DFT results

Formula  Space group  Case  Theory  Atomic volume [Å³ per atom]  experiment
tetragonal Al3Fe  P4_2/mnm, #136  -  DFT-PBE  15.6  -
monoclinic WAgNa4O6  C2/m, #12  -  DFT-r2SCAN  12.1  -
hexagonal CuAg2Tl3Te3  P-62m, #189  -  r2SCAN+rVV10  29.0  -
monoclinic V5B4S4  P2/m, #10  -  DFT-PBE  11.6  -
YbMn2Sb2  P-3m1  -  DFT-r2SCAN  25.6  volume = 26.35 Å³/atom (diffraction)
orthorhombic CuTi5P3  Amm2, #38  -  DFT-PBEsol  13.7  -
Ba2ThO4  Cmce  -  DFT-r2SCAN  20.0  -
hexagonal NiSc6Te2  P-62m, #189  -  DFT-PBE  21.8  -
ZnInAlSe4  I-4  -  DFT-HSE06  25.9  -
CrOs  P-3m1  no spin  DFT-PBE  13.3  -
trigonal Cr4As2O9  P321, #150  -  r2SCAN+rVV10  11.8  -
rhombohedral RuLi2SbO6  R-3, #148  -  DFT-r2SCAN  10.9  -
orthorhombic ZnCdCa  Pnma, #62  -  DFT-r2SCAN  23.4  -
KHfH5  P4/n  -  DFT-PBE  10.8  -
tetragonal ordered K0.5Na0.5MnAs  P4/nmm, #129  -  DFT-r2SCAN  22.7  -
orthorhombic VAlLi2O4  Imma, #74  -  r2SCAN+U  8.5  -